CdZnGa$_{4}$O$_{8}$ (C2/m), biaxial ε$_{∥}$ = +1%, (001) plane
functional: PBE+D3
computed smallest direct gap: 0.682 eV

GeSi9 (I-4)
functional: MACE-MPA-0 (machine-learned potential)
elastic constant C44: 64.44 GPa
Poisson's ratio (Hill average): 0.261
Vickers hardness (empirical estimate): 7.244 GPa
longitudinal speed of sound in a polycrystal: 7.539 km/s
transverse speed of sound in a polycrystal: 4.287 km/s
elastic Debye temperature: 516.7 K

TiBiSc2O6 (#146)
functional: PET-OMat-S (machine-learned potential)
volume: 12.7 Å³ per atom

cubic BaTiO3 (Pm-3m), -3.6% uniaxial strain along [111]
functional: GW (G0W0 from PBE)
computed band gap: 2.92 eV
experiment: unstrained BaTiO3 (Pm-3m): band gap = 3.41 eV (thermal gap from high-temperature equilibrium conductivity (above 600 C), conductivity minimum vs PO2)

HfTiSSe$_{3}$ (P3m1), +1.5% [11$\bar{2}$0] uniaxial strain
functional: PBE+D3(BJ)
remark: doubtful
density of states within about 0.2 eV of the Fermi level: 0.151 states/eV per atom

K$_{4}$HgCS (R3m), biaxial ε$_{∥}$ = -1%, (0001) plane
functional: HSE06 hybrid DFT
computed band gap: 0.86 eV

TiNb$_{3}$C$_{2}$N$_{2}$ (P3m1), biaxially strained by +1% in the (0001) plane, cell otherwise fixed
functional: r2SCAN meta-GGA
density of states within about 0.4 eV of the Fermi level: 0.483 states/eV per atom
energy relative to the unstrained cell: 4.489 meV/atom
mean in-plane stress, positive in tension: 6.657 GPa

NaReS$_{4}$ (I4$_{1}$/amd)
functional: GGA-PBE
computed smallest direct gap: 0.435 eV

Lu2YAlO6 (I4/m)
functional: MACE-MPA-0 (machine-learned potential)
lowest optical phonon at the zone centre (negative if imaginary): -255.5 cm⁻¹

FeCoB$_{2}$ (P2$_{1}$/m)
functional: PET-OMat-S (machine-learned potential)
remark: without LO-TO splitting
highest zone-center phonon frequency: 728 cm⁻¹

ordered MoS$_{1.5}$Se$_{0.5}$, two-dimensional crystal, -1.5% uniaxial strain along the shortest lattice vector
functional: r2SCAN meta-GGA
lattice constant a: 3.168 Å
lattice constant b: 5.587 Å
mean distance to the nearest neighbour: 2.419 Å
height between the outermost atoms: 3.271 Å
shortest distance from Mo to its first shell of neighbours: 2.396 Å
longest distance from Mo to its first shell of neighbours: 2.537 Å

ordered SnS$_{1.5}$Se$_{0.5}$ (Imm2)
functional: DFT-LDA
computed band gap: 0.61 eV

NaBaCrO3 (Cmce)
functional: PBE+U
formation energy: -2.22 eV per atom

Si$_{3}$As$_{3}$N (P6$_{3}$/m), biaxial ε$_{∥}$ = +3%, (0001) plane
functional: GGA-PBEsol
volume: 20.9 Å³ per atom

In$_{2}$GaAlSe$_{6}$, two-dimensional crystal, biaxial in-plane strain ε = +6%
functional: PET-MAD-S 1.6 (machine-learned potential)
energy relative to the unstrained cell: 33.47 meV/atom
mean in-plane stress, positive in tension: 1.726 N/m

PdNi (R$\bar{3}$m), uniaxial ε_[11$\bar{2}$0] = -1.5%, ε$_{⊥}$ = 0
functional: GGA-PBE
mean distance to the nearest neighbour: 2.618 Å
shortest distance from Pd to its first shell of neighbours: 2.618 Å
longest distance from Pd to its first shell of neighbours: 2.687 Å

Cu$_{2}$IrGa (Fm$\bar{3}$m), at 20 GPa
functional: DFT-LDA
volume: 11.6 Å³ per atom

Ba$_{3}$HfSn$_{2}$O$_{9}$ (P4/mmm)
functional: r2SCAN meta-GGA
formation energy: -2.92 eV per atom

H$_{2}$CoO$_{2}$ (Cm)
functional: GGA-PBEsol
net magnetic moment: 0.60 μB per atom

KLuS$_{2}$ (potassium lutetium sulfide) (R$\bar{3}$m), at 1 GPa
functional: MACE-MPA-0 (machine-learned potential)
remark: without LO-TO splitting
highest zone-center phonon frequency: 277 cm⁻¹
experiment: KLuS2 (R-3m) at ambient pressure: highest zone-centre phonon = 287 cm⁻¹ (single crystal, 300 K, Raman)

IrCo$_{2}$Pt (I$\bar{4}$m2)
functional: SevenNet-0 (machine-learned potential)
volume: 13.1 Å³ per atom

CrCl3, sheet, on the lattice of CrBr3
functional: HSEsol
largest spin moment on one atom: 3.021 μB

MnFeAs2O6 (Cm), +0.5% biaxial strain in the (001) plane
functional: GGA-PBE
density of states within about 0.2 eV of the Fermi level: 0.313 states/eV per atom
spin polarisation near the Fermi level: -53.09 %
largest spin moment on one atom: 3.856 μB
energy relative to the unstrained cell: 0.154 meV/atom
mean in-plane stress, positive in tension: 0.326 GPa

MoRh$_{9}$ (P$\bar{6}$m2)
functional: r2SCAN meta-GGA
density of states within about 0.2 eV of the Fermi level: 1.410 states/eV per atom

Li$_{4}$InVO$_{6}$ (Cm), biaxial ε$_{∥}$ = +0.5%, (001) plane
functional: GGA-PBE
volume: 12.2 Å³ per atom

LiAgF$_{2}$ (I$\bar{4}$2d)
functional: GGA-PBE
lowest optical phonon at the zone centre (negative if imaginary): 23.56 cm⁻¹
mean electronic relative permittivity: 2.795
long-wavelength refractive index (mean over directions): 1.672

B$_{5}$AlP$_{4}$As$_{2}$ (Cm)
functional: r2SCAN meta-GGA
volume: 13.7 Å³ per atom

TaHfC$_{2}$ (P6$_{3}$mc)
functional: GGA-PBE
remark: doubtful
density of states within about 0.2 eV of the Fermi level: 0.392 states/eV per atom

WC-type niobium nitride, at 9 GPa
functional: MACE-MPA-0 (machine-learned potential)
volume: 10.7 Å³ per atom
experiment: NbN (P-6m2) at ambient pressure: volume = 10.44 Å³/atom (diffraction)

ordered Mg$_{0.5}$Cd$_{0.5}$Se (P3m1)
functional: GGA-PBE
remark: doubtful
mean electronic relative permittivity: 5.834

Cu$_{2}$In$_{2}$SeS$_{3}$ (C2)
functional: r2SCAN meta-GGA
lattice constant a: 12.57 Å
lattice constant b: 5.592 Å
lattice constant c: 5.587 Å
density: 5.019 g/cm³
mean distance to the nearest neighbour: 2.368 Å
β of the conventional cell: 116.3 °

Eu$_{2}$Ag$_{2}$Ge$_{3}$ (Cmcm)
functional: PBE+U
volume: 23.2 Å³ per atom